We ran RPA@r²SCAN on SiC in P4_2/mnm and found that its formation energy from the elements is -0.25 eV atom⁻¹. Experiment gives SiC (F-43m) a formation enthalpy of -73.1 kJ/mol (give or take 0.033, at 298 K).